Computed values

Calculations on Y2AgGe in Amm2, No. 38 (at the lattice parameters of Y2AgSi) with SCAN yield an average DOS within approximately ±0.2 eV of the Fermi level of 0.571 states/eV per atom and an average Fermi velocity of 3.001 10⁵ m/s.
With GGA-PBEsol, we obtain for BaO in F-43m, No. 216 (remark: without LO-TO splitting) a top zone-centre optical mode of 270 cm-1. Experiment gives BaO (Fm-3m) a highest zone-centre phonon of 146 cm⁻¹ (infrared TO mode).
With r2SCAN+D3(BJ), we obtain for Ba2TaO4 in I4/mmm (at 2 GPa) a V/N of 15.6 A^3/atom.
Calculations on Na2SrSnBr6 in R3, No. 146 with GGA-PBEsol yield a formation energy from the elements of -1.61 eV atom⁻¹.
Calculations on GaTaO4 in Cmmm, No. 65 (+1% uniaxial deformation along [010]) with optB88-vdW yield a V/N of 11.2 A^3/atom.
With GGA-PBEsol, we obtain for Pb2AlTaO6 in Fm-3m, No. 225 (-2% isotropic strain within the (001) plane) a lowest zone-center optical phonon frequency (negative if imaginary) of -79.24 cm-1.
With PET-OMat-S (machine-learned potential), we obtain for MgPb2Sn3Te6 in C2/m a bulk modulus K of 37 GPa.
With GGA-PBEsol, we obtain for Ti4AuAsN2 in P-6m2, No. 187 a lowest zone-center optical phonon frequency (negative if imaginary) of 79.70 cm-1, a phonon contribution to the basal-plane electrical resistivity at 300 K of 32.77 μΩ·cm, an e-ph resistivity at 300 K (I ∥ c) of 60.42 μΩ·cm, a λ_ep of 0.314 and an electron MFP at 300 K of 6.296 nm.